Computed values

According to PBEsol, a sheet of CoPS<sub>4</sub> has a CBM depth below vacuum of 4.93 eV.
According to PET-MAD-S 1.6 (machine-learned potential), Cd4Hg3SeTe6 [R3m] has a G<sub>H</sub> of 11.38 GPa, a VRH Young's modulus of 31.14 GPa, a c<sub>11</sub> of 58.82 GPa, a c<sub>12</sub> of 31.61 GPa, a c<sub>13</sub> of 27.08 GPa and a c<sub>33</sub> of 64.85 GPa.
At the PBEsol level, InAlSb<sub>2</sub> [R3m] shows a formation energy per atom of -0.08 eV atom⁻¹.
At the r2SCAN level, SiSe<sub>2</sub> [P6<sub>2</sub>22] shows a formation energy per atom of -0.23 eV atom⁻¹. Measurements on SiSe2 (Ibam) find a formation enthalpy of -180 kJ/mol (298 K, thermochemical tables).
At the PBE level, CoNbAl<sub>6</sub> [C2/m] (at the lattice parameters of TiNbAl<sub>6</sub>) shows a DOS near E<sub>F</sub> (about ±0.2 eV) of 0.471 states/eV per atom.
According to PBE, Pb<sub>4</sub>As [I4/mmm] has a volume of 29.8 A^3/atom.
According to PBEsol, SiPb [I-4m2] has a volume of 23.3 A^3/atom.
At the r2SCAN level, hcp Ni shows a volumetric mass density of 9.259 g/cm³, a ⟨d<sub>NN</sub>⟩ of 2.442 Å, a length of lattice vector a of 2.442 Å, a unit cell dimension c of 4.076 Å and a ⟨d⟩ from the Ni site to its 12 NNs of 2.460 Å. Experimentally, it has a = 2.495, c = 4.048 Å (hcp, 298 K). Experimentally, Ni (Fm-3m) has a density of 8.9 g/cm³ (fibre).
At the LDA level, TaSe<sub>2</sub> [P6<sub>3</sub>/mmc] (under an applied pressure of 2 GPa) shows a calculated band-gap energy of 0.00 eV. When TaSe2 (2H, P63/mmc) at ambient pressure is measured, the band gap is 0 eV (a metal, no gap).
According to LAK, Na<sub>3</sub>LiZn<sub>2</sub>S<sub>4</sub> [Imm2] (remark: doubtful) has a hole effective mass (harmonic mean over directions) of 1.241 m₀.
At the PBEsol level, PbSi3CGe3 [Pmm2] (-1% biaxial strain in the (100) plane) shows a length of lattice vector a of 3.636 Å, a unit-cell parameter b of 7.905 Å, a unit cell dimension c of 5.343 Å, a volumetric mass density of 5.637 g/cm³, a ⟨d<sub>NN</sub>⟩ of 2.209 Å and a min. C–1NN distance of 1.930 Å.
At the LDA level, SiGe<sub>5</sub>N<sub>8</sub> [Pm] (under biaxial strain of +1.5% in the (001) plane, other dimensions fixed) shows a ⟨d<sub>NN</sub>⟩ of 1.818 Å, a min. N–1NN distance of 1.742 Å and a longest N–neighbour distance in the first coordination sphere of 1.883 Å.
According to GFN1-xTB (tight binding), CoNiSi<sub>4</sub> [R-3m] has a volume of 14.2 A^3/atom.
According to SevenNet-0+D3(BJ) (machine-learned potential), HgZn<sub>5</sub>S<sub>4</sub>Se<sub>2</sub> [Cm] (biaxially strained by +0.5% in the (001) plane) has a volume of 21.6 A^3/atom.
According to GFN1-xTB (tight binding), dhcp Pd [P63/mmc] (remark: without LO-TO splitting) has a maximum zone-center phonon frequency (no LO-TO splitting) of 189 cm⁻¹.
At the rev-vdW-DF2 level, NbMo3Te8 [P-6m2] (remark: doubtful) shows a unit cell dimension c of 27.93 Å.
According to PET-OMat-S (machine-learned potential), LaTiGa<sub>4</sub> [P6/mmm] has a lowest zone-center optical phonon frequency (negative if imaginary) of 21.55 cm⁻¹.
At the r2SCAN level, alpha-GeTe [R3m] shows a volume of 27.9 A^3/atom. In the lab, GeTe (Fm-3m) shows a volume of 27.16 Å³/atom (diffraction).
At the mBJ level, Mg4Zr2SnSiN8 [P1] shows a conduction-band effective mass of 0.56 m₀.
At the PET-MAD-S 1.6 (machine-learned potential) level, TiVSi4 [F222] (remark: without LO-TO splitting) shows a maximum zone-center phonon frequency (no LO-TO splitting) of 461 cm⁻¹.
At the PBE level, PbCdSe<sub>2</sub> [Pmn2<sub>1</sub>] shows a volumetric mass density of 6.774 g/cm³, a ⟨d<sub>NN</sub>⟩ of 2.765 Å, a length of lattice vector a of 4.416 Å, a unit-cell parameter b of 11.40 Å, a unit cell dimension c of 4.651 Å and a mean distance between the Se site and its first-shell neighbors of 2.992 Å.
According to PW91, CdMn<sub>2</sub>ZnTe<sub>4</sub> [R3m] (+0.8% axial strain in the [11-20] direction) has a hole effective mass (harmonic mean over directions) of 0.204 m₀ and a largest local spin magnetic moment μ<sub>spin</sub> of 4.716 μ_B.
At the vdW-DF2 level, Li<sub>4</sub>TaCo<sub>3</sub>O<sub>8</sub> [R-3m] shows a largest local spin magnetic moment μ<sub>spin</sub> of 2.708 μ_B.
At the r2SCAN level, Bi2TiAlO6 [No. 225] (P = 6 GPa) shows a length of lattice vector a of 7.638 Å, a volumetric mass density of 8.775 g/cm³, a ⟨d<sub>NN</sub>⟩ of 2.046 Å, a min. O–1NN distance of 1.873 Å, a longest O–neighbour distance in the first coordination sphere of 1.946 Å and a relative change in volume ΔV/V<sub>0</sub> of -2.782 %.